Calculated properties

SnIr3Li3C (No. 146) by r2SCAN → net magnetic moment 0.00 μB/atom
Mn4Y2Ba3O11 (No. 139) by r2SCAN → formation energy -2.82 eV/atom
Tl2AgNiF5 (P4/mmm) by r2SCAN+U → formation energy -1.87 eV/atom
Cs5Pb6O9 (C2/m) by r2SCAN → net magnetic moment 0.00 μB/atom
KCuZnF6 (F-43m) by HSE06 → net magnetic moment 0.00 μB/atom
PI4Cl3 (No. 11) by r2SCAN+D4 → density 3.31 g/cm³
NbLa2SiN5 (No. 46) by G0W0@r2SCAN, before the exciton → calculated band gap by G0W0, before the exciton 1.87 eV
V3O2F4 (No. 136) by r2SCAN → spin polarisation of a current along its best direction 0.0 %, largest altermagnetic splitting 0.00 eV, mean altermagnetic splitting 0.000 eV, lead of the best altermagnetic order over the best other -1.8 meV per magnetic atom
Mo3Ni2K8O16 (No. 1) by r2SCAN+U → volume 19.2 Å³/atom
HoNiC2 (Amm2) by PBE → volume 12.1 Å³/atom; vs lab value: volume = 11.90 Å³/atom (diffraction)
PtCoFeMn (No. 216) by r2SCAN → largest atomic moment 3.83 μB, magnetisation 2.10 T, size of the spin polarisation at Fermi level 41 %, lead of parallel spins over the best other order 118 meV per magnetic atom
BaSrTiO4 (P-1) by r2SCAN → calculated least direct gap 4.65 eV
beta-lithium aluminum hydride by r2SCAN → electronic permittivity by r2SCAN 3.77
Os2Al3 (I4/mmm) by PBE → bulk modulus 202 GPa
ZrFe4As2 (P42/mnm) by r2SCAN → volume 14.1 Å³/atom
hexagonal perovskite cesium copper trichloride (No. 178) by r2SCAN → calculated least direct gap 1.09 eV; vs lab value: CsCuCl3 (hexagonal, P6122): optical gap = 2.2 eV (film, 298 K, direct, UV-Vis Tauc plot)
NaCl-type thallium iodide by r2SCAN → density 6.28 g/cm³, energy above competing phases -321 meV/atom, cohesive energy 2.43 eV/atom; vs lab value: TlI (Cmcm): cohesive energy = 425 kJ/mol, or 2.2 eV per atom (heats of formation); TlI (yellow, Cmcm): density = 7.09 g/cm³
Cu2CaS2 (No. 164) by r2SCAN → calculated gap's slope with the logarithm of the volume -4.34 eV, gap's slope with pressure 52.0 meV per GPa, calculated least direct gap's slope with the logarithm of the volume -4.34 eV
SiOI2 (Cmc21) by the Bethe-Salpeter equation (on r2SCAN's bands) → binding energy of the lowest singlet exciton by the Bethe-Salpeter equation 1.535 eV, height of the first bright exciton above the lowest singlet 16 meV, separation of the lowest singlet from the first that isn't dark 16 meV, total oscillator strength of the first bright exciton 0.70 per nm³, best-polarised oscillator strength of the first bright exciton 2.1 per nm³, height of the lowest singlet exciton above the lowest triplet 560.5 meV
NbPdCu3S4 (No. 111) by PBE → net magnetic moment 0.00 μB/atom
MgCoMnF6 (Cmmm) by r2SCAN+U → net magnetic moment 0.56 μB/atom
Na2SiO3 (sodium metasilicate) (No. 36) by r2SCAN → net magnetic moment 0.00 μB/atom
matlockite-type strontium fluorochloride (No. 129) by PBE → net magnetic moment 0.00 μB/atom
CrAlLi2O4 (No. 166) by PBEsol → width W of the frontier d bands 1.92 eV, strongest hopping in the frontier d bands 0.320 eV, spread of the frontier d orbitals' levels 0.08 eV
KV2O5 (Cmme) by r2SCAN+U → volume 16.6 Å³/atom
Rb2MnF5 (P4/mmm) by r2SCAN+U → largest atomic moment 3.29 μB, magnetisation 0.00 T, lead of parallel spins over the best other order -44 meV per magnetic atom; vs lab value: ordered moment = 3.3 μB (for Mn, neutron powder diffraction)
Co3S4 (tricobalt tetrasulfide) (No. 164) by r2SCAN → formation energy -0.40 eV/atom; vs lab value: Co3S4 (Fd-3m): formation enthalpy = -359.2 kJ/mol, or -0.5318 eV/atom (298 K)
Mo2NbCsTe3 (No. 11) by r2SCAN+rVV10 → net magnetic moment 0.00 μB/atom
KAl(SO4)2 (P-3m1), compare: structure by LDA → volume in LDA 12.68 Å³ per atom, formation energy in LDA -2.212 eV per atom; vs lab value: KAl(SO4)2 (P321): volume = 12.72 Å³/atom (diffraction)
Mn3(BO3)2 (manganese orthoborate) (No. 161) by r2SCAN+U → largest atomic moment 4.09 μB, magnetisation 0.00 T, lead of parallel spins over the best other order -38 meV per magnetic atom
FeMg4O5 (No. 2) by r2SCAN+U → largest atomic moment 3.44 μB, magnetisation 0.00 T, lead of parallel spins over the best other order -7 meV per magnetic atom
AlCaBO4 (No. 82) by PBE → volume 11.9 Å³/atom; vs lab value: AlCaBO4 (Ccc2): volume = 12.89 Å³/atom (diffraction)